M'-yttrium orthotantalate [P2/c]; LDA; theoretical max. energy gap near E$_{F}$: 3.921 eV; theoretical electronic gap between occupied and empty levels: 3.921 eV [experiment: optical gap 5.1 eV (at an unstated temperature, from absorption and luminescence, on a powder)]
Sr3Ca5 [R-3m], (11-20) surface, 4.0 Å film; optB88-vdW; work function Φ: 2.64 eV
HfSiSe$_{4}$ [I4$_{1}$/a]; PBEsol; average volume per atom: 21.4 Å^3/atom
AlRuMo(110) surface [I4mm], 10.4-Å-thick slab; HSE06 (remark: doubtful: it includes the strain energy of another functional's geometry); surface energy σ: 2.64 J/m²
α-plumbic oxide [Pbcn], point defect Se$_\text{Pb}$, 1 out of 8; HSE06 (remark: doubtful: it includes the strain energy of another functional's geometry); substitution energy E$_{sub}$: 1.53 eV
ordered GeS$_{0.125}$Se$_{0.375}$Te$_{0.5}$ [Pm], neutral point defect V$_\text{Ge}$ (site 4 of 8), 32-atom supercell; r2SCAN+rVV10; average outward displacement of the defect's nearest neighbors: -0.004 Å; maximum atomic displacement in the host lattice: 0.397 Å
Ni$_{4}$Pt$_{7}$CoFe$_{2}$ [P4mm]; PBEsol; lattice parameter a: 2.677 Å; c: 25.43 Å
W$_{3}$TaS$_{6}$Se$_{2}$ [Pmm2], point defect Cl$_\text{Se}$, 1 out of 4; HSE06+D3(BJ); D(E) averaged from about 0.4 eV below to about 0.4 eV above E$_{F}$: 0.117 states/eV per atom
roterbärite (BiPdCuSe$_{3}$), (010) face, 7.9-Å-thick slab; r2SCAN; electron affinity (EA): 5.03 eV
Zn$_{5}$Au(010) surface [P2$_{1}$/m], 4.0-Å-thick slab; r2SCAN; average distance from each atom to its closest neighbor: 2.631 Å; geometric slab thickness excluding atomic radii: 2.624 Å; smallest interatomic separation: 2.624 Å
InTi$_{2}$N(11$\bar{2}$0) surface [R3m], 4.6-Å-thick slab; PBEsol; work function Φ: 3.77 eV
SrTeF6 [C2/m], (100) surface, 13.4 Å film; HSE06; ionization potential: 7.99 eV